First-principles data

- ZnMg2CdS4 (P3m1, #156), P3m1-type order, 30% pairs of dissimilar atoms: GGA-PBEsol volume 22 Å³ per atom
- In2B2As3P (Fmm2, #42): PET-OMat-S (machine-learned potential) volume 20 Å³ per atom
- Ti2SiBiTe2 (P-4m2, #115): optB88-vdW volume 22 Å³ per atom
- anticotunnite Li2O: r²SCAN volume 8 Å³ per atom [observed: Li2O (Fm-3m): volume 8.22 Å³/atom (diffraction)]
- hcp Mn (P63/mmc, #194), under a pressure of 10 GPa, initially hexagonal close-packed: MEAM (force field) volume 12 Å³ per atom [observed: Mn (I-43m) at ambient pressure: volume 12.21 Å³/atom (298 K, diffraction)]
- Nb4Co3Ni3Ti2 (Pm): HSE volume 13 Å³ per atom
- GaAlSb2 (P3m1): r²SCAN+SOC volume 29 Å³ per atom
- MnRb2Br4 (Fmmm, #69): SevenNet-l3i5 (machine-learned potential) volume 36 Å³ per atom
- Hf6Sb2As (P-62m): r²SCAN volume 21 Å³ per atom
- Ni5Co3Ti (Imm2, #44): SevenNet-l3i5 (machine-learned potential) volume 11 Å³ per atom
- InAlPt6 (P4/mmm, #123), P4/mmm-type order, 33% pairs of dissimilar atoms: SG4 volume 15 Å³ per atom
- BeAg2SiTe3S (P1): GGA-PBEsol volume 25 Å³ per atom
- SnGa2MgN4 (Pmm2, #25): PET-OMAD-S (machine-learned potential) volume 13 Å³ per atom
- Pd2CuSn (P4/mmm): r²SCAN volume 15 Å³ per atom
- BAl4As4Sb (I-4m2, #119): SCAN volume 22 Å³ per atom
- Zn3Cd3S2Se4 (P3m1, #156): GGA-PBEsol volume 24 Å³ per atom
- Zr3Pd2PtIn3 (P-62m): GGA-PBEsol volume 19 Å³ per atom
- Mo3Ti5 (P4/mmm, #123): HSE volume 16 Å³ per atom
- Al2In3P3As2 (R3m, #160): HSE volume 25 Å³ per atom
- Co3CrSc2 (R-3m, #166): SevenNet-l3i5 (machine-learned potential) volume 14 Å³ per atom
- Al2In2SrBaTe8 (P422, #89): r²SCAN volume 37 Å³ per atom
- Y4GeBiSe2 (Imma), Imma order with 62% unlike pairs: GGA-PBEsol volume 26 Å³ per atom
- Pt3Zr2S5Se5 (P3m1, #156): r²SCAN+D3(BJ) volume 21 Å³ per atom
- Ti3GeN2 (P63/mmc, #194): GGA-PBEsol volume 11 Å³ per atom